First-principles data

Task: estimate the DFT (r2SCAN) result for Sn2ZrTiO6 (P4mm).
Answer: cell volume per atom 13.7 Å3/atom

Q: What does hybrid DFT (HSE06) give for 2H-WTe2?
A: The theoretical smallest direct gap is 1.344 eV.

Task: estimate the DFT (LDA) result for H2O (P42nm) (uniaxial [001] strain of +1.2%).
Answer: total energy per atom referenced to zero strain 0.074 meV atom⁻¹ and uniaxial stress σ (positive in tension) 0.475 GPa

Task: estimate the DFT-PBE result for ordered Mg0.5Zn0.5O (P3m1) (+2.4% equibiaxial strain in (0001)).
Answer: ε(0) 8.4

Q: What does DFT-PBE give for RhAl4 (R-3m) (remark: doubtful)?
A: The c lattice constant is 32.00 Å.

Q: What does DFT-PBEsol give for a two-dimensional (2D) nanosheet of ordered Cd0.5Zn0.5Cl2?
A: The electron effective mass m* is 0.45 m_e.

Task: estimate the hybrid DFT (HSE06) result for TaVO5 (Pm).
Answer: theoretical band gap 1.94 eV

Task: estimate the DFT-PBE result for Hf2GeSiO8 (I-4m2).
Answer: electron effective mass m* 0.56 m_e

In the lab, LiTaO3 (R3c) shows an electronic permittivity of 4.497 (single crystal, in the basal plane, 300 K, polarized infrared reflectivity).
Q: What does DFT-PBE give for LiTaO3 (R-3c)?
A: The lowest zone-center optical phonon frequency (negative if imaginary) is -159.4 cm^-1 and the average ε_∞ is 5.417.

Task: estimate the DFT-PBEsol result for Ca2AsCl (P3m1) (-1.5% equibiaxial strain in (0001)).
Answer: total energy per atom referenced to zero strain 3.018 meV atom⁻¹ and average in-plane normal stress (+ tensile, − compressive) -1.049 GPa

Q: What does PET-OMat-S (machine-learned potential) give for L12 Pt3In (Pm-3m)?
A: The lowest zone-center optical phonon frequency (negative if imaginary) is 93.69 cm^-1.

Q: What does DFT (LDA) give for PbTiO2S (Amm2) (12 GPa) (remark: doubtful: the gap is so narrow that the bands may be crossed or inverted)?
A: The theoretical smallest direct gap is 0.417 eV.

In experiments on SnO2 (P42/mnm), the volume is 11.91 Å³/atom (diffraction).
Q: What does CHGNet 0.3.0 (machine-learned potential) give for cubic SnO2 (Pa-3)?
A: The cell volume per atom is 11.5 Å3/atom.

Q: What does PET-OMAD-S (machine-learned potential) give for Zr3N (R-3c) (-0.75% equibiaxial strain in (0001))?
A: The lowest zone-center optical phonon frequency (negative if imaginary) is 110.1 cm^-1.

Q: What does DFT-PBE give for AgNiAl2 (R3m)?
A: The density ρ is 6.071 g/cm³, the nearest-neighbor distance averaged over all atoms is 2.599 Å, the cell parameter a is 2.853 Å, the c lattice constant is 25.66 Å and the mean bond length between the Ni site and its 12 nearest neighbours is 2.720 Å.

Q: What does DFT-PBE give for ScVAs2 (R-3m) (-0.8% equibiaxial strain in (0001))?
A: The electronic DOS in a window of about ±0.2 eV centered on the Fermi energy is 0.926 states/eV per atom, the mean Fermi speed is 2.019 10⁵ m/s, the DOS spin polarization near E_F is 78.08 % and the largest local magnetic moment (spin contribution) is 1.808 Bohr magnetons.

Q: What does vdW-DF-cx give for Rb2Ni3S4 (Fmmm) (uniaxial [010] strain of -2.25%)?
A: The electron effective mass m* is 1.10 m_e.

Q: What does DFT (r2SCAN) give for ordered Ta0.5Nb0.5Bi (Imm2)?
A: The lowest zone-center optical phonon frequency (negative if imaginary) is 80.79 cm^-1.

When CaS (Fm-3m) at ambient pressure is measured, the volume is 23.03 Å³/atom (diffraction).
Task: estimate the DFT-PBE result for rock-salt CaS (Fm-3m) (at 0.5 GPa).
Answer: cell volume per atom 23.1 Å3/atom

Task: estimate the DFT (r2SCAN) result for Sr2NiMoO6 (I4/m) (uniaxial [100] strain of +2%) (remark: doubtful).
Answer: hole effective mass (harmonic mean over directions) 0.681 m_e

Q: What does DFT-PBE give for LaScAl2O6 (I-42m)?
A: The electron effective mass m* is 1.40 m_e.

Q: What does DFT (r2SCAN) give for InGaSbAs (R3m)?
A: The N(E_F) is 0.065 states/eV per atom.

When unstrained GeO2 (rutile, P42/mnm) is measured, the optical gap is 5.35 eV (direct-allowed transition).
Q: What does GW (G0W0@PBE) give for rutile GeO2 (P42/mnm) (+3% biaxial strain in the (001) plane, other dimensions held)?
A: The theoretical band gap is 2.39 eV.

Q: What does DFT-PBEsol give for KSbO3 (Pnma) (ε_biax = +2.4% in the (100) plane, all other strains zero)?
A: The nearest-neighbor distance averaged over all atoms is 2.166 Å, the distance from antimony to the closest atom in its first coordination shell is 2.018 Å and the longest Sb–neighbour distance in the first coordination sphere is 2.043 Å.